DFT results

At the HLE17 level, the PdSeTe(010) surface (P21/m, No. 11) (7.8-Å-thick slab) shows a work function of 5.83 eV. According to HSEsol, neutral nickel on the boron site in B2CaLaNi6Pt2 (P6/mmm, No. 191) (simulation box of 36 atoms) (remark: doubtful: the average over energy may be far from the value at the Fermi level itself, and can even change the other way) has a DOS near EF (about ±0.4 eV) of 0.341 states/eV per atom. At the HISS level, the Ag2CdSSe3Si(010) surface (Cm, No. 8) (8.2-Å-thick slab) shows a calculated lowest direct band-gap energy E_dir of 2.531 eV. According to HSE06, gold on the palladium site in Mg-Hf-Pd compound MgHfPd2 (P63/mmc, No. 194) (1 of 16 replaced) has a DOS near EF (about ±0.4 eV) of 0.497 states/eV per atom. At the PBEsol level, a (001)-oriented surface of Rh-In compound RhIn4 (P4/mmm, No. 123) (12.0-Å-thick slab) (remark: doubtful) shows a DOS near EF (about ±0.2 eV) of 0.493 states/eV per atom. Experiment gives GeTe (Fm-3m) a volume of 27.16 Å³/atom (diffraction). At the r²SCAN+D3(BJ) level, GeTe (germanium telluride) (P21, No. 4) shows an average volume per atom of 30.9 A^3/atom. According to SevenNet-l3i5 (machine-learned potential), Co4Fe3Ni (P-6m2) has a ΔHf of -0.07 eV atom⁻¹. According to WC, Ag3InTiSe4 (silver indium titanium selenide) (P-43m, No. 215) (remark: doubtful: it includes the strain energy of another functional's geometry) has a ΔHf of -0.40 eV atom⁻¹. At the LDA level, a (110)-cut slab of CsSnS3 (cesium tin sulfide) (about 7 Å thick, with tellurium in place of the outermost sulfur) shows an E_vac − E_VBM of 5.11 eV. According to MS-B86bl, the In2SbTe(110) surface (P4/mmm, No. 123) (9.1-Å-thick slab) has a DOS near EF (about ±0.2 eV) of 0.363 states/eV per atom. According to mBEEF, a neutral scandium vacancy in Mg-Sc-Au-Al compound MgSc2Au4Al (R-3m, No. 166) (simulation box of 32 atoms) has a DOS near EF (about ±0.4 eV) of 0.433 states/eV per atom. At the r²SCAN+D3(BJ) level, indium on the silicon site in O7Si2V2 (C2/m, No. 12) (1 of 6 replaced) (remark: doubtful: it includes the strain energy of another functional's geometry) shows a substitution energy E_sub of 4.44 eV. According to r2SCAN, a (11-20)-oriented surface of LiBeAs (lithium beryllium arsenide) (P63mc, No. 186) (7.7-Å-thick slab) has a conduction band minimum below the vacuum level of 2.86 eV. According to PBEsol, the Ca-Pd-Ag compound Ca4PdAg (P4/mcc, No. 124) has a calculated Eg of 0.00 eV. According to r2SCAN, a (100)-oriented surface of BaAg2InSe4 (barium silver indium selenide) (I-42m, No. 121) (7.2-Å-thick slab) has a mean nearest-neighbor separation of 2.629 angstrom, a film thickness (nucleus to nucleus) of 6.664 angstrom and a closest atom–atom distance of 2.517 angstrom. Experimentally, La2O3 (A-type hexagonal, P-3m1) has a formation enthalpy of -1793.7 kJ/mol. According to PBEsol, La2O3 (lanthanum oxide) (R-3c, No. 167) has a ΔHf of -3.41 eV atom⁻¹.